Ag$_8$GaAl$_2$ in C2/m, No. 12 was studied in r2SCAN meta-GGA, where its mass density equals 8.91 g cm⁻³, its energy relative to competing phases equals 38 meV atom⁻¹, its atomisation energy per atom equals 3.02 eV atom⁻¹ and its Fermi-level density of states equals 0.28 per eV per atom.

Within r2SCAN meta-GGA, LiEuAg$_2$P$_2$ in P$\bar{3}$m1, No. 164 is found to have a formation enthalpy of -0.66 eV atom⁻¹.

SrGd2O4 in Pnma was studied in the Hubbard-I limit (on PBEsol, with multiplets scaled to measurement), where its valence of the f ion in the Hubbard-I limit equals 3 and its Hubbard-I excitation energy for fⁿ → fⁿ⁺¹ + valence-band hole equals 8.0 eV.

Within r2SCAN+rVV10, Zr$_4$PSe$_5$ in C2/m, No. 12 is found to have a cell volume per atom of 22.9 Å³/atom.

Within r2SCAN meta-GGA, Mg4TeSe2S in P-4m2 is found to have a net magnetic moment μ of 0.00 μ_B/atom.

Within r2SCAN+rVV10, ZrAuGe$_2$ in P4/mmm, No. 123 is found to have a computed band gap of 0.00 eV.

ScAsS in Pnma, No. 62 was studied in r2SCAN+rVV10, where its G-modulus equals 64 GPa and its elastic modulus equals 158 GPa.

a (10$\bar{1}$)-oriented PbTi$_2$O$_6$ surface in C2/m, No. 12 was studied in HSE06, as a correction to r2SCAN+rVV10 (remark: about 0.3 eV more on a face of like energy), where its HSE06 ionization potential equals 8.18 eV and its depth of the HSE06 conduction band minimum below the vacuum level equals 5.91 eV.

Within r2SCAN meta-GGA, Ba$_4$PtSn$_{11}$O$_{16}$ in Pm, No. 6 is found to have a cell volume per atom of 19.7 Å³/atom.

Within HSE06 hybrid DFT, Mg$_2$Si$_5$N$_8$ in Cc, No. 9 is found to have a formation enthalpy of -1.17 eV atom⁻¹.

Within r2SCAN meta-GGA, Fe$_6$Ga$_2$Al in P$\bar{3}$m1, No. 164 is found to have an average vacancy-set energy of 0.12 eV.

Within r2SCAN+rVV10, Ca$_{16}$Mg$_7$WBi$_{16}$ in P1, No. 1 is found to have a bulk modulus B of 34 GPa.

a (103)-oriented chalcopyrite CdGeAs$_2$ surface in I$\bar{4}$2d, No. 122 was studied in r2SCAN meta-GGA, where its surface formation energy equals 0.62 J/m².

Within r2SCAN meta-GGA, a (110)-oriented MgZn$_2$S$_3$ surface in Cmc2$_1$, No. 36 is found to have a surface formation energy of 0.53 J/m².

TbAlSn$_2$O$_7$ in P2$_1$/c, No. 14 was studied in HSE06 hybrid DFT (remark: 4f levels left out), where its computed direct gap E$_g$^dir equals 4.01 eV.

Within the study of a defect (r2SCAN+rVV10, against HSE06's band edges), a $\mathrm{Zn_{i}}$ center in AgHg$_2$AlSe$_4$ in I$\bar{4}$2m, No. 121 is found to have a defect formation energy E$_f$ (E$_F$ at midgap, most favorable chemical potentials) of 0.58 eV and an energy to form the interstitial from its elemental reservoir at a mid-gap Fermi level of -0.58 eV.

Within r2SCAN+rVV10, LaPdI in P$\bar{3}$m1, No. 164 is found to have a formation enthalpy of -1.25 eV atom⁻¹.

CdAs$_2$ in I4$_1$22, No. 98 was studied in G0W0@r2SCAN (with r2SCAN's spin-orbit coupling added), where its computed lowest direct energy gap at the G0W0 level including spin–orbit interaction equals 1.54 eV and its computed direct QP gap minus fundamental QP gap (G_0W_0, SOC included) equals 0.60 eV.

Within DFT (PBEsol), CaTi$_2$SnO$_6$ in Pmn2$_1$, No. 31 is found to have a formation enthalpy of -2.76 eV atom⁻¹.

PbCu2Te3 in Imm2 was studied in r2SCAN+rVV10, where its mass density equals 6.80 g cm⁻³, its energy relative to competing phases equals 102 meV atom⁻¹, its atomisation energy per atom equals 3.25 eV atom⁻¹ and its Fermi-level density of states equals 0.48 per eV per atom.

In the lab, BaZnO2 (P3121) shows a volume of 16.84 Å³/atom (diffraction). BaZnO$_2$ in P3$_1$21, No. 152 was studied in r2SCAN meta-GGA, where its cell volume per atom equals 16.8 Å³/atom.

Within r2SCAN meta-GGA, Sc$_2$VAl$_3$ in R$\bar{3}$m, No. 166 is found to have a net magnetic moment μ of 0.00 μ_B/atom.

La$_2$Zn$_5$In in Amm2, No. 38 was studied in r2SCAN meta-GGA, where its cell volume per atom equals 21.3 Å³/atom.

Within r2SCAN meta-GGA, a (010) slab of Ca₃AuN in Pnma, orthorhombic is found to have a surface formation energy of 0.70 J/m².

Within r2SCAN meta-GGA, HfTaTc2 in Fm-3m is found to have a mass density of 13.98 g cm⁻³, an energy relative to competing phases of 6 meV atom⁻¹, an atomisation energy per atom of 7.27 eV atom⁻¹ and a Fermi-level density of states of 0.78 per eV per atom.

Within r2SCAN meta-GGA, Nd5Si3N in P63/mcm is found to have a formation enthalpy of -0.91 eV atom⁻¹.

Within r2SCAN+rVV10, BaGe2 in Pnma is found to have a bulk modulus B of 34 GPa.

Mg$_4$TeSe$_3$ in R3m, No. 160 was studied in r2SCAN meta-GGA, where its G-modulus equals 17 GPa and its elastic modulus equals 44 GPa.

ZrNi15Sb4 in P4/mmm was studied in r2SCAN meta-GGA, where its net magnetic moment μ equals 0.05 μ_B/atom.

CaCdHf2O6 in R3 was studied in r2SCAN meta-GGA, where its computed band gap equals 4.30 eV.

defect chalcopyrite HgAl$_2$Se$_4$ was studied in r2SCAN+rVV10, where its minimum site-exchange energy of two unlike atoms equals 0.59 eV.

Within r2SCAN+rVV10, a neutral $\mathrm{Vac_{La}}$ center in half-Heusler LaPdBi (La-rich) is found to have a formation energy E$_f$ of 4.63 eV.